{"compound": "GeSiO4", "space_group": "C2", "system": "+1.5% uniaxial strain along [100]", "method": "HSE06@PBE", "calculated E_g (direct) [eV]": 6.285}
{"compound": "zinc metastannate", "space_group": "Pca21, no. 29", "method": "vdW-DF2", "calculated E_g (direct) [eV]": 0.855, "expt.": "ZnSnO3 (R-3): optical gap = 3.7 eV (at an unstated temperature, by optical absorption)"}
{"compound": "BaSrHfTiO6", "space_group": "P4/nmm", "method": "HSE", "calculated E_g (direct) [eV]": 3.333}
{"compound": "ordered W0.5Mo0.5S2", "space_group": "P-6m2, no. 187", "method": "optB88-vdW", "calculated E_g (direct) [eV]": 1.570, "expt.": "W0.5Mo0.5S2 (alloy, P63/mmc): smallest direct gap = 1.86 eV (300 K, A exciton transition energy, exciton binding not added)"}
{"compound": "PbSnSTe", "space_group": "C2/m", "method": "GGA-PBE", "calculated E_g (direct) [eV]": 0.154}
{"compound": "ordered Hf0.8Zr0.2Se2", "system": "2D sheet, +4.8% biaxial strain in its plane", "method": "HSEsol", "calculated E_g (direct) [eV]": 1.793}
{"compound": "ordered Sc0.5Ga0.5N", "space_group": "P4/mmm, no. 123", "method": "HSE", "calculated E_g (direct) [eV]": 1.163}
{"compound": "In2ScLaO6", "space_group": "P-6m2, no. 187", "method": "GGA-PBE", "calculated E_g (direct) [eV]": 1.575}
{"compound": "MgH2", "space_group": "Pnma", "method": "HSE", "calculated E_g (direct) [eV]": 4.455}
{"compound": "sinoite (disilicon dinitride oxide)", "method": "HSE06@PBE", "calculated E_g (direct) [eV]": 6.397}
{"compound": "CuAu-I Al0.5Ga0.5As", "system": "+1.5% biaxial strain in the (110) plane", "method": "GW (G0W0 from LDA)", "calculated E_g (direct) [eV]": 1.055}
{"compound": "HfPtS4", "space_group": "P2/m, no. 10", "system": "+1.5% biaxial strain in the (100) plane, other dimensions held", "method": "GW (G0W0 from PBE)", "calculated E_g (direct) [eV]": 1.598}